Computed values

Compound; Symmetry; System; Functional; Remark; Cell volume per atom [Å³/atom]; experimental value
BaPbHf2O6; Pmm2; -; MACE-MPA-0 (machine-learned potential); -; 14.8; -
PtCu5; C2/m; -0.5% uniaxial strain along [001]; PET-OMAD-S (machine-learned potential); -; 12.0; -
L10 CuNi; -; +4.5% (100) biaxial strain; PET-OMAD-S (machine-learned potential); -; 11.4; -
Ce₂O₈SiSn; #119; +2% (110) biaxial strain; GGA-PBE; -; 14.5; -
NdO₆SrTaZn; #216; -; SevenNet-l3i5 (machine-learned potential); not the ground state; 13.1; -
fcc elemental iron; #225; -; PET-OMat-S (machine-learned potential); not the ground state; 10.3; volume 11.58 Å³/atom (diffraction)
AgB₂CuH₈; #156; -; PET-MAD-S 1.6 (machine-learned potential); -; 9.4; -
C₄GeSi₄Sn; #44; +1% (001) biaxial strain; MACE-MPA-0 (machine-learned potential); -; 13.2; -
TlAlPAs; Pmm2; -; GGA-PBEsol; -; 24.7; -
HfNbSiO6; Imm2; -; GGA-PBE; -; 9.9; -
niobium(IV) sulfide; #164; -; rev-vdW-DF2; -; 19.1; -
rock-salt vanadium(III) nitride; #225; -; GGA-PBEsol; -; 8.5; volume 8.77 Å³/atom (diffraction)